Calculated properties

| Crystal | Symmetry | System | experiment | Theory | Remark | Result |
|---|---|---|---|---|---|---|
| zinc-blende ZnSe | No. 216 | under biaxial strain of +2.4% in the (001) plane | unstrained ZnSe (F-43m): volume 22.76 Å³/atom (diffraction) | Stillinger-Weber (force field) | - | mean atomic volume 23 Å^3/atom |
| cubic perovskite BiAlO3 | - | - | BiAlO3 (perovskite, R3c): density 8.201 g/cm³ (from unit-cell volume) | PBEsol | - | lattice parameter a 3.754 Å; ρ 8.914 g/cm³; nearest-neighbor distance averaged over all atoms 2.032 Å; minimum distance from Bi to its nearest neighbors 2.654 Å; maximum first-shell Bi–neighbour separation r_max 2.654 Å |
| lanthanum cadmium silicide La2CdSi | No. 38 | - | - | WC | doubtful: the average over energy may be far from the value at the Fermi level itself, and can even change the other way | density of states N(E) averaged over approximately EF ± 0.2 eV 1.060 states/eV per atom |
| cubic tungstia | - | - | WO3 (P21/c): smallest direct gap 3.5 eV (direct optical gap, photoelectrochemical) | HSE06@PBE | - | calculated minimum vertical band gap 3.234 eV |
| CoPd3Si8 | Pmmm | - | - | PBE | - | density of states N(E) averaged over approximately EF ± 0.4 eV 0.275 states/eV per atom |
| GaAlB2N4 | No. 8 | under biaxial strain of -1.2% in the (001) plane | - | PBEsol | - | mean atomic volume 8 Å^3/atom |
| Co4GeSi | P-6m2 | at 6 GPa | - | PBEsol | - | lattice parameter a 3.871 Å; lattice constant c 4.837 Å; ρ 8.902 g/cm³; nearest-neighbor distance averaged over all atoms 2.282 Å; average distance from the Co site to its first coordination shell 2.473 Å |
| Ba2Hf2O5S | Pmmm | at 9 GPa | - | PET-OMat-S (machine-learned potential) | - | mean atomic volume 16 Å^3/atom |
| MgTiGeO5 | Amm2 | - | - | rigid-ion Morse (force field) | - | mean atomic volume 11 Å^3/atom |
| ordered Sc0.5Ga0.5N | No. 123 | - | - | PBEsol | - | mean atomic volume 11 Å^3/atom |
| ZnFe2Se4 | Fd-3m | spins ferromagnetic | - | PBEsol | doubtful: the average over energy may be far from the value at the Fermi level itself, and can even change the other way | density of states N(E) averaged over approximately EF ± 0.4 eV 0.919 states/eV per atom; spin polarisation near the Fermi level -69.65 % |
| B2 MgLa | - | under biaxial strain of -2% in the (001) plane | unstrained MgLa (Pm-3m): volume 31.29 Å³/atom (diffraction) | PBE | - | mean atomic volume 31 Å^3/atom |
| ordered Ni3Ge0.5Si0.5 | No. 123 | - | - | PBE | doubtful | density of states N(E) averaged over approximately EF ± 0.2 eV 0.490 states/eV per atom |
| Mn2PtPd intermetallic | No. 47 | +2.4% [100] uniaxial strain | - | PBE | - | net magnetization 0.0 μB per atom |
| AuBiSSe | R3m | - | - | PBEsol | - | calculated band gap Eg 0.0 eV |
| diantimony tritelluride | No. 166 | under biaxial strain of +1% in the (0001) plane | unstrained Sb2Te3 (layered quintuple-layer structure, R-3m): band gap 0.2 eV (scanning tunneling spectroscopy) | PBE+D3(BJ) | - | calculated band gap Eg 0.0 eV |
| tin germanide SnGe13 | No. 8 | -3% biaxial (010) strain at constant perpendicular cell length | - | PBE | - | nearest-neighbor distance averaged over all atoms 2.450 Å; minimum distance from Sn to its nearest neighbors 2.580 Å; maximum first-shell Sn–neighbour separation r_max 2.597 Å |
| barium magnesium vanadium oxide Ba3MgV2O9 | No. 164 | - | - | r2SCAN | - | largest on-site spin moment 0.000 μB |
| ordered Ga0.5In0.5N | No. 156 | - | - | revPBE | - | mean atomic volume 14 Å^3/atom |
| PbAl2SnO6 | Fm-3m | on the lattice of PbV2SnO6 | - | PBEsol | - | density of states N(E) averaged over approximately EF ± 0.2 eV 0.655 states/eV per atom |
| PdMg intermetallic | No. 123 | - | PdMg (Pm-3m): volume 15.19 Å³/atom (diffraction) | PET-MAD-S 1.6 (machine-learned potential) | doubtful: it relaxed to a cell whose proportions differ from the given one's by over 8% | mean atomic volume 16 Å^3/atom |
| Ge7S3Se4 | No. 160 | 43% unlike-species pairs, R3m ordering | - | PBEsol | - | mean atomic volume 21 Å^3/atom |
| Cd2Ge2N3I3 | No. 146 | - | - | SevenNet-0 (machine-learned potential) | - | mean atomic volume 26 Å^3/atom |
| strontium aluminum tantalate | No. 123 | under biaxial strain of +0.75% in the (110) plane | - | PBEsol | - | strain-induced change in total energy 1.310 meV atom⁻¹; average in-plane stress (tensile positive) 2.580 GPa |